Calculated properties

1. rock-salt MgSe [Fm-3m], (110) surface, 5.8 Å film: LAK IP 4.8 eV
2. Al$_{3}$PAsSb(010) surface [Cm, no. 8], 8.2 Å thick layer: HSE06@PBE IP 5.7 eV
3. cubic lithium sulphide(110) surface, 4.0 Å thick layer: GGA-PBEsol IP 5.2 eV
4. β-BaZn2As2 [I4/mmm], (101) surface, 11.7 Å film: GGA-PBEsol IP 4.5 eV
5. In$_{2}$AlAs$_{3}$(100) surface [I-4m2, no. 119], 6.3 Å thick layer: HSE06@PBE IP 5.4 eV
6. B1 sodium iodide(110) surface, 4.5 Å thick layer: PBE+D3(BJ) IP 5.8 eV [experimental value: NaI (Fm-3m): ionisation energy = 7.3 eV (photoemission threshold)]
7. orthorhombic BaCl2 [Pnma], (010) surface, 4.7 Å film: PBE0@PBE IP 9.2 eV
8. anticotunnite disodium sulfide(001) surface, 8.3 Å thick layer: PBE+D4 IP 3.8 eV
9. rutile zinc difluoride(110) surface, 10.2 Å thick layer: PBEsol+D3 IP 7.9 eV
10. GaAl$_{2}$As$_{3}$(11-20) surface [P3m1, no. 156], 6.0 Å thick layer: GGA-PBEsol IP 5.3 eV
11. α-germanium(II) sulfide, two-dimensional crystal, 3 monolayers: PBE0@PBE IP 5.6 eV [experimental value: GeS (orthorhombic layered, Pnma): ionisation energy = 5.74 eV (XPS)]
12. zinc-blende indium(III) antimonide(110) surface, 9.2 Å thick layer: GGA-PBE IP 4.5 eV [experimental value: ionisation energy = 4.77 eV (single crystal, (110) face, photoelectric threshold)]
13. 4H-cadmium(II) iodide [P6$_{3}$mc, no. 186], two-dimensional crystal, 1-layer-thick film: HSE06@PBE IP 6.9 eV
14. GaScO$_{3}$ [P3m1, no. 156], two-dimensional crystal, 1-layer-thick film: r2SCAN+rVV10 (remark: doubtful) IP 6.1 eV
15. ordered MoSe$_{0.25}$S$_{0.75}$Te, two-dimensional crystal: HSE (remark: doubtful) IP 4.9 eV
16. ordered GeS$_{0.5}$Te$_{0.5}$(010) surface [Cm, no. 8], 13.9 Å thick layer: GGA-PBEsol (remark: doubtful: the k-points may have missed a band edge, or a crossing of bands) IP 4.8 eV